DFT results

In₂Sc₄AsTe (Cmmm) | GGA-PBEsol | lowest ω_opt(Γ) (< 0 if imaginary) 54.99 cm^-1
Pb₂SbAsO₄I₂ (Amm2) | r²SCAN (remark: doubtful: the cell and its end members may not have kept one structure) | mixing enthalpy with respect to Cmcm PbSbO₂I and Cmcm PbAsO₂I 6.163 meV atom⁻¹
ordered Sn₀.₄Ge₀.₆S₀.₄Se₀.₆ (R3m) | DFT-LDA (remark: doubtful: it relaxed to a cell whose proportions differ from the given one's by over 8%) | lowest ω_opt(Γ) (< 0 if imaginary) 38.01 cm^-1
awaruite (FeNi₃) | SevenNet-0 (machine-learned potential) (remark: without LO-TO splitting) | highest-frequency Γ mode without LO–TO splitting 293 cm^-1
Au2Cu (Immm), on the lattice of Au2Ag | r²SCAN (remark: without LO-TO splitting) | highest-frequency Γ mode without LO–TO splitting 109 cm^-1
TaNb₃AsBi₃ (Pmm2), uniaxial strain ε = +2.4% along [010] | HSE | mean atomic volume 21.3 Å³/atom
Sn₂AgZnSr (I4̄m2), at the lattice parameters of SrMgAgSn₂ | GGA-PBEsol | N(E) within ~0.2 eV of EF 0.232 states/eV per atom | direction-averaged Drude plasma frequency 4.306 eV | Drude plasma frequency for light polarized in the basal plane 4.540 eV | ħω_p,c 3.795 eV | ⟨ρλ⟩ (orientational average) 24.29 10⁻¹⁶ Ω m² | ρλ perpendicular to the c-axis 22.07 10⁻¹⁶ Ω m²
ZnPb₂SSe₂ (Imm2) | DFT-LDA (remark: without LO-TO splitting) | highest-frequency Γ mode without LO–TO splitting 204 cm^-1
Sn₂Au (Pnnm), ε_biax = +1.5% in the (010) plane | PET-OMat-S (machine-learned potential) (remark: doubtful: it relaxed to a cell whose proportions differ from the given one's by over 8%; without LO-TO splitting) | highest-frequency Γ mode without LO–TO splitting 142 cm^-1
wurtzite aluminum nitride, ε_biax = -1.6% in the (112̄0) plane | DFT-LDA | mean atomic volume 9.9 Å³/atom [measured: unstrained AlN (P63mc): volume = 10.43 Å³/atom (diffraction)]
CrB-type YGe | r2SCAN+D3(BJ) | mean atomic volume 22.4 Å³/atom
CaSb2TiO6 (R3) | RPA@r2SCAN | ΔHf -2.27 eV atom⁻¹